Task: estimate the r²SCAN result for beta-gallium(III) selenide (space group Cc, #9).
Answer: volume 25.2 Å³ per atom
Experiment gives it a volume of 24.56 Å³/atom (diffraction).

Q: What does HSE06 give for sodium disilicate (space group Ccc2, #37)?
A: The volume is 13.8 Å³ per atom.
As measured, Na2Si2O5 (P21/c) has a volume of 13.09 Å³/atom (diffraction).

Task: estimate the HSEsol result for CdMg₂Te₃ (space group Cc, #9).
Answer: volume 33.4 Å³ per atom

Q: What does r2SCAN+U give for beta-FeMoO4 (space group C2/m)?
A: The volume is 13.8 Å³ per atom.